Simulation summary

MoNi3 (space group Pmmn) by r²SCAN -> formation energy per atom -0.05 eV/atom
Ga7 In1 S2 Se6 (space group P3m1, trigonal), Pb_{In}, 1 out of 4 by r2SCAN+rVV10 (remark: doubtful: the moment doesn't fit the electron count, so bands are partly filled on this k-mesh) -> total magnetic moment per cell 0.778 Bohr magnetons, maximum spin magnetic moment on a single atom 0.159 Bohr magnetons
Ba1 Mg1 S2 (space group Pmmn, orthorhombic) by r2SCAN+D4+SOC -> m_h* (harmonic average over directions) 0.630 m₀
Ni2 Sn1 Zr2 (space group P42/mnm, tetragonal), v_{Sn}^{0}, simulation box of 40 atoms by r²SCAN -> density of states within about 0.4 eV of the Fermi energy 0.604 states/eV per atom
Ag2 Cl3 Na1 (space group I4/mmm, tetragonal), Br_{Cl} (next to 5 Ag and 1 Na), 1 out of 15 by HSE06 -> computed largest eigenvalue gap in the neighborhood of the Fermi level 2.766 eV, computed E_LUMO − E_HOMO 2.766 eV
Mo1 Nb1 Ta1 W1 (space group P4mm, tetragonal), (110) surface, 4.5 Å thick film by TM -> density of states within about 0.2 eV of the Fermi energy 1.418 states/eV per atom
Cu1 V3 (space group Cmmm, orthorhombic), (010) surface, 3.9 Å thick film by r2SCAN+D3(BJ) -> density of states within about 0.2 eV of the Fermi energy 1.147 states/eV per atom
Fe1 Ru3 Sc4 (space group I4/mmm, tetragonal), (100) surface, 6.7 Å thick film by HSE06 -> computed band gap 0.00 eV
Mg2TeSO8 (space group P-4m2) by MS1 -> volume per atom 22.9 Å^3/atom
Cd2 Mg1 Se5 Sn2 (space group Cm, monoclinic), v_{Sn}^{0} (site 2 of 2), 30-atom cell, chemical potentials of the pure elements by PBEsol (remark: doubtful: it relaxed to a cell whose proportions differ from the given one's by over 8%) -> ΔE_f 0.72 eV
FeTi2Si2 (space group P4/mbm), (100) surface, 6.0 Å film by BEEF-vdW -> magnetic moment 0.23 μ_B/atom
Se6 Sn2 Ta1, v_{Se}^{0} (next to 1 Sn and 2 Ta) in a sheet, simulation box of 27 atoms by HSE06 -> density of states within about 0.4 eV of the Fermi energy 0.186 states/eV per atom
Ga2 Sr1 Zn3 (space group P6/mmm, hexagonal) by HSE06 -> density of states within about 0.4 eV of the Fermi energy 0.272 states/eV per atom
Mg2 Pt1 Sr1 (space group R3m, rhombohedral), (11-20) surface, 11.5 Å thick film by r2SCAN+SOC (remark: doubtful) -> density of states within about 0.2 eV of the Fermi energy 0.472 states/eV per atom
bismuth selenide iodide (space group P21/m, monoclinic), two-dimensional (2D) nanosheet, number of layers: 2 by PBEsol+D3(BJ) -> electron affinity χ 4.68 eV; vs measured: BiSeI (Pnma): electron affinity 4.1 eV (film, UPS ionisation energy minus the measured optical gap)
Ni2 Pd1 Sn4 (space group P-1, triclinic) by HSE06 -> volume per atom 18.6 Å^3/atom